Simulation summary

compound & symmetry & case & method & remark & result & experiment \\
\hline
Al$_2$InGaO$_6$ & P$\bar{3}$m1, No. 164 & - & DFT-LDA & - & hole mass (harmonic mean over directions) 1.549 m_e & - \\
LiSe$_{2}$O$_{2}$Cl & Imm2 & in the unit cell of LiS$_{2}$O$_{2}$Cl & PBE+D3(BJ) & - & hole mass (harmonic mean over directions) 1.113 m_e & - \\
CaMg2Bi2 & P-3m1 & - & DFT (PBEsol) & - & hole mass (harmonic mean over directions) 0.094 m_e & hole mass = 0.46 m_e (single crystal, density-of-states mass from room-temperature Seebeck and Hall data) \\
Ge$_{5}$Si$_{7}$ & Cm & - & DFT (PBEsol) & - & hole mass (harmonic mean over directions) 0.158 m_e & - \\
MoWTe$_{4}$ & P-6m2 & -1.5% biaxial strain parallel to (0001) & rev-vdW-DF2 & - & hole mass (harmonic mean over directions) 0.560 m_e; energy relative to the unstrained cell 5.752 meV/atom; mean in-plane stress, positive in tension -2.418 GPa & - \\
Zn$_{2}$Cd$_{2}$S$_{3}$Se & R3m & +1.5% uniaxial strain parallel to [0001] & r2SCAN meta-GGA & - & hole mass (harmonic mean over directions) 0.425 m_e; energy relative to the unstrained cell 1.440 meV/atom; uniaxial stress, positive in tension 1.454 GPa & - \\
FeMgSrH$_{6}$ & F-43m & - & DFT (PBEsol) & doubtful & hole mass (harmonic mean over directions) 7.569 m_e & - \\
B2Te5 & I4/m & - & SCAN & - & hole mass (harmonic mean over directions) 0.329 m_e & - \\